When LiSrSb (#187) is calculated with DFT-LDA, the formation energy is -0.93 eV/atom.
When SrAuGe (#187) is calculated with r²SCAN, the volume is 25.3 Å³/atom.
When delafossite AuAlO2 (#166) is calculated with vdW-DF-cx, the formation energy is -1.99 eV/atom.
We ran r²SCAN+rVV10 with independent particles and G0W0's gap, where absorption reaches 1 per μm on rhombohedral CsGeBr3 (R3m) (gap: G0W0, wavelength: 1550, thickness: 500) and found that its photon energy at which absorption reaches 1 per μm is 2.28 eV.
When TlSbTe2 (R-3m) is calculated with r²SCAN, the volume is 34.2 Å³/atom. In the lab, it shows a volume of 32.93 Å³/atom (diffraction).
We ran r²SCAN on LiCaBr3 (#44) and found that its formation energy is -2.06 eV/atom.
When ThSnAs (#129) is calculated with r²SCAN, the volume is 26.4 Å³/atom.
When HgNb2O6 (#12) is calculated with r²SCAN, the highest vibration at Γ, without the longitudinal shift is 869 cm⁻¹, the scattering efficiency of the strongest Raman line between 120 and 400 cm⁻¹ is 488.5 10⁻⁹ per cm and steradian, the scattering efficiency of all the Raman lines between 120 and 400 cm⁻¹, longitudinal ones aside is 1768.9 10⁻⁹ per cm and steradian and the share of the strongest Raman line between 120 and 400 cm⁻¹ in the area of all above 50 cm⁻¹, longitudinal ones aside is 13 %.
We ran r²SCAN+rVV10 on SrCaGa6 (I-4m2) and found that its density is 5.32 g/cm³, its cohesive energy is 3.30 eV/atom and its states at Fermi level is 0.255 per eV per atom.
We ran r²SCAN on AcTeBr (#59) and found that its formation energy is -2.05 eV/atom.
We ran GGA-PBEsol on TaO(AsO4) (#62) and found that its density is 5.66 g/cm³.
When SrS7O22 (#1) is calculated with r²SCAN+rVV10, the static dielectric constant is 5.2.